DFT results

Compound & Space group & System & measured & Functional & Remark & Result \\
\hline
Ge3 Ni5 & #15 & -2% (100) biaxial strain & - & PBE & - & cell volume per atom 12.4 Å³ per atom \\
tantalum(V) oxide & #65 & relaxed from Cmmm & Ta2O5 (phase not stated): static permittivity 26 (approximate) & PBEsol & doubtful & static k value 126.7 \\
In1 Pb1 Ti6 & #187 & (11$\bar{2}$0)-plane biaxial strain: -3%, cell clamped out of plane & - & LDA & - & calculated energy band gap 0.00 eV \\
ordered Sn$_{0.125}$Si$_{0.375}$Ge$_{0.5}$ & #8 & -0.75% (100) biaxial strain & - & r²SCAN & - & lattice parameter a 14.97 angstrom; b lattice parameter 3.970 angstrom; unit-cell parameter c 6.899 angstrom; density 4.500 g/cm^3; mean distance to the closest neighbouring atom 2.421 angstrom; shortest Ge–neighbor distance in the first coordination shell 2.403 angstrom \\
Be1 Ge1 P4 Sn1 Zn1 & #82 & - & - & LDA & - & conduction-band effective mass 0.42 m₀ \\
Al1 Co2 Ti1 & #123 & - & - & SevenNet-l3i5 (machine-learned potential) & - & min. optical phonon freq. at Γ (imag. as negative) 148.3 1/cm \\
TiRh & P4/nmm & - & TiRh (P4/mmm): volume 14.95 Å³/atom (diffraction) & SevenNet-l3i5 (machine-learned potential) & - & cell volume per atom 15.3 Å³ per atom \\
Br2 P2 Sb1 V1 & #187 & - & - & PBE+D3(BJ) & - & density of states within about 0.2 eV of the Fermi energy 0.565 states/eV per atom \\
ilmenite-type lithium metaarsenate & - & +1.6% (0001) biaxial strain & - & PBEsol & - & strain along the (0001) plane normal -0.427 % \\
ordered SrHf$_{0.5}$Ti$_{0.5}$O$_{3}$ & #25 & - & - & PBE & doubtful: it includes the strain energy of another functional's geometry & E$_{form}$ -3.27 eV atom⁻¹ \\
ordered Ta$_{0.75}$Nb$_{0.25}$C & #25 & - & - & WC & - & calculated energy band gap 0.00 eV \\
Fe2Co3Ni3 & P-4m2 & - & - & MEAM (force field) & - & cell volume per atom 11.3 Å³ per atom \\
Hf1 O6 Sc2 Sn1 & #148 & at 3 gigapascals & - & PBE & - & directionally averaged hole effective mass (harmonic mean) 1.700 m₀ \\
periclase (magnesia) & - & - & - & rVV10 & - & relative energy vs. the wurtzite polymorph -69.26 meV atom⁻¹ \\
copper(II) metasilicate & #31 & - & - & LDA & - & density of states within about 0.2 eV of the Fermi energy 0.335 states/eV per atom \\
Li2InSn & Fm-3m & at 8 GPa & - & PET-OMAD-S (machine-learned potential) & without LO-TO splitting & top zone-centre optical mode 359 1/cm \\
MoSTe & R3m & - & - & rVV10 & doubtful: it includes the strain energy of another functional's geometry & E$_{form}$ -0.31 eV atom⁻¹ \\
niobia & #59 & -1% (010) biaxial strain & unstrained Nb2O5 (orthorhombic, Pbam): band gap 3.5 eV & PBEsol & - & calculated smallest direct gap 2.738 eV \\
Ti$_{2}$CGe MAX phase & - & - & - & PBE & - & cell volume per atom 13.4 Å³ per atom \\
B1 C1 Ta1 W1 & #187 & - & - & PET-OMAD-S (machine-learned potential) & - & min. optical phonon freq. at Γ (imag. as negative) 153.2 1/cm \\
aluminum trifluoride & #221 & +2% (001) biaxial strain & unstrained AlF3 (R-3c): volume 10.90 Å³/atom (diffraction) & LDA & - & cell volume per atom 11.8 Å³ per atom \\
Mo1 N8 Ti7 & #10 & - & - & PBEsol & - & average Mo-site bond length (6 nearest neighbors) 2.153 angstrom \\
Al2 Ta1 Ti1 & #38 & - & - & PBEsol & - & d$_{max}$ from Al to its first coordination shell 2.883 angstrom \\
Co1 Fe2 Mn1 Ni8 & #25 & -1.2% axial strain in the [010] direction & - & PBE & - & d$_{max}$ from Co to its first coordination shell 2.549 angstrom; average transverse strain 0.433 % \\